DFT results

Task: estimate the HSE06 result for V2OH2F2 in C2/c, monoclinic (applied [010]–[001] shear of +2.4%).
Answer: total magnetic moment per atom 0.57 μB per atom

Q: What does HSE06 give for BaReF6 in R-3m, rhombohedral?
A: The total magnetic moment per atom is 0.38 μB per atom.

Q: What does BLYP give for FeMn2PtNi4 in Pmmm (remark: not the ground state)?
A: The total magnetic moment per atom is 1.57 μB per atom.

Q: What does r2SCAN give for hexagonal FeGe in P6/mmm (-3% uniaxial strain along [0001])?
A: The total magnetic moment per atom is 1.07 μB per atom.
Experimentally, unstrained FeGe (cubic B20, P213) has a saturation moment per atom of 0.5 μB.

Q: What does AM05 give for CoAuAgIn in I-4m2, tetragonal (at 1.5 GPa)?
A: The total magnetic moment per atom is 0.00 μB per atom.

Q: What does AM05 give for TiVO4 in I4_1md, tetragonal?
A: The total magnetic moment per atom is 0.17 μB per atom.

Task: estimate the r2SCAN result for Sr4Ti4O11 in Amm2, orthorhombic.
Answer: total magnetic moment per atom 0.10 μB per atom

Q: What does PBEsol give for RbTiBr3 in P6_3/mmc, hexagonal?
A: The total magnetic moment per atom is 0.28 μB per atom.

Task: estimate the HSE06 result for Sc3Ag3CrSe8 in R-3m, rhombohedral.
Answer: total magnetic moment per atom 0.19 μB per atom

Task: estimate the BEEF-vdW result for PbCrF6 in R-3m, rhombohedral (same cell size and shape as PbRhF6).
Answer: total magnetic moment per atom 0.25 μB per atom

Q: What does PBEsol give for MgPbMn2Te4 in R3m, rhombohedral (same cell size and shape as MgHgMn2Te4)?
A: The total magnetic moment per atom is 1.23 μB per atom.

Q: What does PBEsol give for Ru3Co3Ni2 in Immm (on the lattice of Fe3Co3Ni2)?
A: The total magnetic moment per atom is 0.58 μB per atom.

Task: estimate the r2SCAN result for Ta2CrFe in Pm-3m, cubic (remark: doubtful: the run may have ended in a false, metastable or unconverged electronic or spin state).
Answer: total magnetic moment per atom 0.21 μB per atom

Task: estimate the r2SCAN result for fct FePt (applied [110]–[001] shear of +3%).
Answer: total magnetic moment per atom 1.77 μB per atom
Measurements on unstrained FePt (P4/mmm) find a net moment of 1.7 μB/atom.

Task: estimate the mBEEF result for SmCoGe in P4/nmm, tetragonal (same cell size and shape as SmCoSi).
Answer: total magnetic moment per atom 2.11 μB per atom

Task: estimate the mBEEF result for Fe4Pd4Ni in I4/mmm, tetragonal.
Answer: total magnetic moment per atom 1.59 μB per atom

Q: What does LDA give for Hf3CrSe8 in P-3m1, trigonal?
A: The total magnetic moment per atom is 0.20 μB per atom.

Q: What does HISS give for V4O9 in Pnma, orthorhombic?
A: The total magnetic moment per atom is 0.15 μB per atom.

Q: What does LDA give for Mn2Cr3AlS8 in R-3m, rhombohedral?
A: The total magnetic moment per atom is 0.07 μB per atom.

Q: What does r2SCAN give for FePd2Au in P4/mmm, tetragonal (ferromagnetic alignment)?
A: The total magnetic moment per atom is 0.99 μB per atom.

Task: estimate the TASK result for VPt3 in P6_3/mmc, hexagonal (FM ordering).
Answer: total magnetic moment per atom 0.31 μB per atom
In experiments on VPt3 (Cu3Au type, Pm-3m), the saturation moment per atom is 0.0253 μB (atomically ordered).

Q: What does PBEsol give for Sr2CoO3H in Immm, orthorhombic?
A: The total magnetic moment per atom is 0.16 μB per atom.

Task: estimate the r2SCAN+rVV10 result for Ti3Co2Cu2 in I4/mmm (at 12 GPa).
Answer: total magnetic moment per atom 0.19 μB per atom

Task: estimate the HSE06 result for FePd3Ag in Cmcm.
Answer: total magnetic moment per atom 0.78 μB per atom

Task: estimate the PBEsol result for VNiSi in P-62m, hexagonal (remark: not the ground state).
Answer: total magnetic moment per atom 0.17 μB per atom

Q: What does optB88-vdW give for Cu3FeSe2S2 in Cmm2, orthorhombic?
A: The total magnetic moment per atom is 0.38 μB per atom.

Task: estimate the PBEsol result for LiVPO5 in C2/m, monoclinic.
Answer: total magnetic moment per atom 0.12 μB per atom

Q: What does HSE06 give for BaFeSbO6 in P312 (spins alternating (10-10) planes)?
A: The total magnetic moment per atom is 0.00 μB per atom.

Q: What does HSE06 give for Fe13Ge3 in Pm-3m (+1.5% biaxial strain in the (001) plane, other dimensions held)?
A: The total magnetic moment per atom is 2.24 μB per atom.

Task: estimate the HSEsol result for Sr2Cu2Cr2TeS5 in Pm, monoclinic.
Answer: total magnetic moment per atom 0.50 μB per atom

Q: What does r2SCAN give for MgMn2Hg2Te5 in Cm, monoclinic?
A: The total magnetic moment per atom is 1.00 μB per atom.

Q: What does PBEsol give for Fe4CoPdAu2 in I4/mmm, tetragonal (same cell size and shape as Fe4CoPdNi2)?
A: The total magnetic moment per atom is 1.52 μB per atom.